Computed values

With r2SCAN+D3(BJ), we obtain for C3H6N8O (space group P21/c, no. 14) (at p = 2 GPa) a calculated E_g of 3.3 eV.

With PET-MAD-S 1.6 (machine-learned potential), we obtain for Rh2SrSiGe (space group Cm, no. 8) a V/N of 19 Å3/atom.

With hybrid DFT (HSE06), we obtain for Pb2AcNaS4 (space group Fmmm, no. 69) a V/N of 27 Å3/atom.

With rVV10, we obtain for C29H23OP (space group Cc) (at 1 GPa) (remark: doubtful) a conduction-band effective mass of 6.27 m_0.

With SG4, we obtain for Ba2AlGaSn2H2 (space group P3m1) a calculated direct band gap of 0.485 eV.

Calculations on Ca2N (space group R-3m, no. 166) with rev-vdW-DF2 yield a V/N of 23 Å3/atom. Experiment gives Ca2N (R-3m) a volume of 24.02 Å³/atom (298 K, diffraction).

Calculations on montroydite (HgO) with HSE06+D3(BJ) yield a calculated E_g of 2.2 eV. Experimentally, it has a band gap of 2.2 eV (at an unstated temperature).

With hybrid DFT (HSE06), we obtain for Zr4Ti4CN (space group C2/m, no. 12) (remark: doubtful: it includes the strain energy of another functional's geometry) a formation energy from the elements of -0.6 eV atom⁻¹.

With PET-OMat-S (machine-learned potential), we obtain for Al8Ga4AuPtLa2 (space group I4/mmm, no. 139) a bulk modulus K of 85 GPa.

With DFT (r2SCAN), we obtain for MgCdSe2 (space group P3m1, no. 156) (strained +2.4% in shear between [11-20] and [1-100]) a calculated E_g of 1.7 eV.

Calculations on Al10WTi (space group P312, no. 149) (+0.5% (0001) biaxial strain) with hybrid DFT (HSE06) (remark: doubtful) yield a magnetic moment per atom of 0.1 Bohr magnetons per atom.

Calculations on A15 PtMo3 (at p = 20 GPa) with mBEEF yield a density of electronic states g(E) within roughly 0.2 eV on either side of the Fermi level of 0.897 states/eV per atom.